10H-ZnS (P63mc), +4.5% uniaxial strain along [0001] | PET-MAD-S 1.6 (machine-learned potential) | atomic volume: 20.1 Å³/atom [experiment: unstrained ZnS (10-layer polytype, P63mc): volume 19.76 Å³/atom (diffraction)]
HfSnS4 (P2/m), +3% biaxial strain in (100), no Poisson relaxation | PBE+D3(BJ) | lowest optical phonon frequency at Γ (imaginary shown as negative): 44.38 cm⁻¹
AuCuSb2 (P-3m1) | PET-OMat-S (machine-learned potential) (remark: without LO-TO splitting) | highest Γ-point phonon frequency: 178 cm⁻¹
Cu3S2Se (P-6m2) | SevenNet-l3i5 (machine-learned potential) (remark: without LO-TO splitting) | highest Γ-point phonon frequency: 348 cm⁻¹
FeAs (Fm-3m) | DFT (PBE) (remark: not the ground state) | density of states within about 0.2 eV of the Fermi energy: 1.513 states/eV per atom | ⟨vF⟩: 2.925 10⁵ m/s | electron spin polarization in an energy window around EF: -63.34 % | maximum site-projected spin moment: 2.123 μB [experiment: FeAs (MnP type): ordered moment 0.5 μB (for Fe, helical magnetic structure)]
CdCl2 (R-3m) | GW (G₀W₀@PBE) | calculated electronic band gap: 5.38 eV [experiment: band gap 6.4 eV (single crystal, near-normal-incidence reflectance)]
Ag4InBi (R3) | DFT (PBEsol) | formation energy per atom: 0.01 eV atom⁻¹
CoCu5Sn6 (P-3m1) | r²SCAN+rVV10 | density of states within about 0.4 eV of the Fermi energy: 0.423 states/eV per atom